Computed values

At the PBEsol level, SrLi2Y3S6 (C2/m) shows a Debye temperature from elastic constants of 378.8 K.
According to SCAN, rhombohedral Rb₂InAsBr₆ (R3̄) has an E_form of -1.28 eV atom⁻¹.
At the HSE06 level, cubic HfSTe (F4̄3m) shows a Poisson's ratio νH in the Hill approximation of 0.252, a longitudinal wave velocity of the polycrystalline aggregate of 3.247 km s⁻¹, a polycrystalline shear wave velocity of 1.871 km s⁻¹ and a Debye temperature from elastic constants of 203.0 K.
At the PET-OMat-S (machine-learned potential) level, tetragonal Ti₂Si (I4/mcm) shows a modulus of rigidity (Hill average) of 95.94 GPa, an aggregate Young's modulus Y (VRH) of 234.5 GPa, a C11 of 239.5 GPa, a C12 of 103.9 GPa, a C13 of 78.18 GPa and a C33 of 266.4 GPa.
According to r2SCAN+SOC, PdZn4 (Immm) (remark: doubtful: it includes the strain energy of another functional's geometry) has an E_form of -0.24 eV atom⁻¹.
At the PET-OMat-S (machine-learned potential) level, tetragonal Cs₂TlCl₅ (I4mm) (-0.75% uniaxial strain along [110]) shows a strain energy of 0.044 meV atom⁻¹ and a tension-positive uniaxial stress of -0.046 GPa.
According to r2SCAN, monoclinic BaMg₂Si₂O₇ (C2/c) (+2% uniaxial strain along [100], other dimensions held) has a reciprocal of the direction-averaged inverse hole effective mass of 5.224 m0, a strain energy of 1.473 meV atom⁻¹ and a tension-positive uniaxial stress of 1.719 GPa.
At the PBEsol+SOC level, cubic NpMn₂ (Fd3̄m) (remark: doubtful: the run may have ended in a false, metastable or unconverged electronic or spin state) shows a density of states within about 0.2 eV of the Fermi energy of 2.643 states/eV per atom, a maximum site-projected spin moment of 0.471 Bohr magnetons and a magnitude of the largest atomic orbital magnetic moment of 0.023 Bohr magnetons. When NpMn2 (Laves phase, Fd-3m) is measured, the ordered moment is 0.3 μB (polycrystal, for Np, 5 K, approximate, in applied field, neutron diffraction).
According to PBEsol, α-NaHg has a maximum first-shell Na–neighbour separation r_max of 3.752 Å.
According to r2SCAN, Cs2CdPbO4 (P2/m) has a calculated VBM–CBM gap of 1.30 eV.
According to v2-sregTM, L12 Pt₃Al (+2% biaxial strain in the (111) plane) has a density of states within about 0.2 eV of the Fermi energy of 0.685 states/eV per atom and a Fermi-surface average of vF of 3.826 10⁵ m/s.
According to PBEsol+SOC, rhombohedral digadolinium carbide (Gd₂C) (R3̄m) (-3% uniaxial strain along [0001], other dimensions held) has a magnetic moment per atom of 5.09 μB per atom. As measured, unstrained Gd2C (anti-CdCl2-type layered rhombohedral, R-3m) has a saturation moment per atom of 5.2 μB (single crystal, 2 K, vibrating sample magnetometry).
According to PBEsol, trigonal RbMgCrBr₆ (P312) has a magnetic moment per atom of 0.33 μB per atom.
According to PET-OMat-S (machine-learned potential), monoclinic Cr₂Rh₂CoNi (Pm) (remark: without LO-TO splitting) has a highest Γ-point phonon frequency of 274 cm⁻¹.
At the MS1 level, TaSn3Se8 (P3m1) shows a calculated VBM–CBM gap of 0.00 eV.
According to r2SCAN, trigonal Co₈RhIr (P3m1) has a calculated VBM–CBM gap of 0.00 eV.
At the PBEsol level, monoclinic Sr₂LuInTe₄ (P2/m) (on the lattice of Sr2LaInTe4) shows a B0 of 29 GPa.
At the r2SCAN level, monoclinic Pb₃SnTe₄ (C2/m) (-0.5% biaxial strain in the (001) plane) shows a unit-cell parameter a of 15.16 Å, a unit cell dimension b of 4.569 Å, a unit-cell parameter c of 7.990 Å, a density ρ of 7.630 g/cm3, an average nearest-neighbor distance of 3.216 Å and a shortest Te nearest-neighbour distance of 3.192 Å.
At the MACE-MPA-0 (machine-learned potential) level, monoclinic Pb₃GeTeSSe₂ (C2/m) shows a lowest zone-center optical phonon frequency (negative if imaginary) of -115.2 cm⁻¹.
According to r2SCAN+D3(BJ), C9H5N (P-1) (+0.75% biaxial strain in the (001) plane) has a maximum first-shell H–neighbour separation r_max of 1.085 Å and an out-of-plane strain ε⊥ for the (001) orientation of -0.476 %.
At the optB86b-vdW level, lithium niobate-type zinc metagermanate shows an average electron effective mass of 0.23 m0.
At the MEAM (force field) level, CrNi7 (P4/mmm) shows a lowest zone-center optical phonon frequency (negative if imaginary) of 155.9 cm⁻¹.
According to PET-OMAD-S+D3(BJ) (machine-learned potential), triclinic C₁₀H₁₆O₅ (P1) (remark: doubtful: the cell isn't fully relaxed) has an atomic volume of 8.1 Å³/atom. In experiments on it, the volume is 8.60 Å³/atom (200 K, diffraction).
At the PBEsol+SOC level, rhombohedral ordered RuSi₀.₇₅Ge₀.₂₅ (R3) (+2.4% uniaxial strain along [1-100], other dimensions held) (remark: doubtful: the gap is so narrow that the bands may be crossed or inverted) shows a calculated direct gap Eg,dir of 0.216 eV.